First-principles data

compound, space group, case, measured, theory, remark, result
CsNa₂P, R-3m, -, -, PET-OMat-S (machine-learned potential), -, modulus of rigidity (Hill average) 8.16 GPa; aggregate Young's modulus Y (VRH) 20.18 GPa; second-order elastic constant C11 43.64 GPa; second-order elastic constant C12 11.94 GPa; second-order elastic constant C13 0.68 GPa; second-order elastic constant C33 17.26 GPa
Mg₄Pd₃Cd, R-3m, -, -, PET-MAD-S 1.6 (machine-learned potential), -, volume per atom 16.7 Å^3/atom
SiCl₂F₃I, Cmce, at 0.5 GPa, -, r2SCAN+D3(BJ), -, longest center-to-vertex distance in the Cl coordination polyhedron 2.517 angstrom; relative volume change -3.864 %
Ba₄PbSeI₂, P2/m, -4.5% biaxial strain in the (001) plane, -, DFT-r2SCAN, -, energy relative to the unstrained structure 23.39 meV atom⁻¹; avg. in-plane stress (+ = tension) -1.782 GPa
VZr₂SSe₅, Cm, -, -, HSE06+D3(BJ), -, net spin moment 0.16 μ_B/atom
SrOsFeS6, P-31m, -, -, PBEsol+DMFT, -, quasiparticle mass enhancement 1.328
Cd₅Pb₃S₇Te, Cm, -, -, DFT-r2SCAN, -, hole eff. mass (directional harmonic avg.) 1.396 m_0; optical transition energy (median) 4.884 eV
ordered Mg₀.₅Cd₀.₅Se₀.₅Te₀.₅, R3m, +1% biaxial strain in the (10-10) plane, -, DFT-HSE06, -, cell length c 21.98 angstrom; crystal density 4.577 g/cm^3; average nearest-neighbour interatomic distance 2.691 angstrom; min. Cd–1NN distance 2.677 angstrom; longest center-to-vertex distance in the Cd coordination polyhedron 2.796 angstrom; strain along the (10-10) plane normal -0.939 %
CsK₂MnSe₄, I-42m, spins parallel, -, DFT-PBEsol, -, maximum site-projected spin moment 1.895 μ_B
BaSr2Ti3O9, P-3m1, "+2.4% uniaxial strain along [11-20], other dimensions held", -, mBJ, doubtful: the result may have an error that comes from the set-up or the analysis, electron effective mass m* 0.81 m_0
Cu₂O, Fm-3m, -, Cu2O (Pn-3m): volume = 12.96 Å³/atom (diffraction), rMS-RPBEl, -, volume per atom 11.3 Å^3/atom
Nb₃Ru₄In, R-3m, -, -, DFT-r2SCAN, -, DOS near EF (about ±0.2 eV) 0.999 states/eV per atom; modulus of rigidity (Hill average) 36.79 GPa; aggregate Young's modulus Y (VRH) 104.7 GPa; second-order elastic constant C11 329.4 GPa; second-order elastic constant C12 186.4 GPa; second-order elastic constant C13 163.1 GPa
ZrNb6C2N5, Imm2, -, -, SevenNet-0 (machine-learned potential), -, formation enthalpy -0.93 eV atom⁻¹
SnTe₂, P-3m1, -, -, DFT (LDA), -, volume per atom 29.9 Å^3/atom
KInO₂, R-3m, -, -, MACE-MPA-0 (machine-learned potential), -, volume per atom 15.1 Å^3/atom
Co₁₀CuRu, Cm, -, -, PET-OMat-S (machine-learned potential), -, volume per atom 11.2 Å^3/atom
ScNbBi, I4/mmm, -, -, optPBE-vdW, -, DOS near EF (about ±0.2 eV) 0.763 states/eV per atom
LaZnGa, Imm2, -, -, rMS-RPBEl, -, DOS near EF (about ±0.2 eV) 0.543 states/eV per atom
LaMn₂, Fd-3m, -, -, DFT-r2SCAN, not the ground state, net spin moment 2.08 μ_B/atom
LuBiC₃N₆, R3, +2% biaxial strain in the (0001) plane, -, LAK, -, electron effective mass m* 1.20 m_0
TaMoC₂, P-6m2, -, -, PBEsol+DMFT, -, largest lasting magnetic moment of any d shell in the paramagnetic regime 0.069 μ_B; highest instantaneous on-site magnetic moment of the d electrons 1.707 μ_B; quasiparticle mass enhancement 1.024
RbLiTiF₆, P312, -, -, vdW-DF-C09, -, formation enthalpy -3.49 eV atom⁻¹
ordered PbSr₀.₅Ca₀.₅Se₂, P2/m, -, -, DFT-r2SCAN, -, formation enthalpy -1.49 eV atom⁻¹
NbMoSi₂C₄, P3m1, P3m1 order with 10% unlike pairs, -, DFT-PBEsol, -, volume per atom 11.8 Å^3/atom